wurtzite ZnTe in P63mc, at 0.5 GPa; TASK; calculated bandgap 2.7 eV [measured: ZnTe (P63mc): band gap = 2.3 eV (nanostructure, micro-photoluminescence of single nanowires at room temperature)]
La4S2TeSeH4 in C2/m, +2.4% biaxial (001) strain at constant perpendicular cell length; TPSSh; calculated bandgap 2.7 eV
Ag2VAsO6 in P-1; HSE06; calculated bandgap 2.9 eV
VRh in Pm-3m; MS-B86bl; calculated bandgap 0.0 eV
Sr2GaNbO6 in I4/m; PBE0; calculated bandgap 5.7 eV [measured: band gap = 3.8 eV (powder, diffuse reflectance)]
1T-SnSe2 in P-3m1, +2.25% uniaxial strain along [1-100]; HSE12; calculated bandgap 1.4 eV [measured: unstrained SnSe2 (CdI2 type (C6), P-3m1): band gap = 1.0 eV (indirect)]
In3Ga2AlN6 in Pmm2; B3PW91; calculated bandgap 2.0 eV
Cd3ZnSTe3 in P3m1; LC-ωPBE; calculated bandgap 5.7 eV
ScCo2Sn in Fm-3m, at 20 GPa; optB86b-vdW; calculated bandgap 0.0 eV
SrLa2Te2F4 in I4/mmm; r2SCAN; calculated bandgap 1.2 eV
LiIrTe2 in P6_3/mmc; HSE06; calculated bandgap 0.9 eV
Ga3AlSbAs3 in Pmm2; PBEsol; calculated bandgap 0.2 eV